PBEsol predicts that InAlN2 in P3m1 has an average volume per atom of 12.9 Å^3/atom.
Experimentally, Ta (Im-3m) has a volume of 18.01 Å³/atom (diffraction). LDA gives body-centered cubic Ta an average volume per atom of 17.1 Å^3/atom.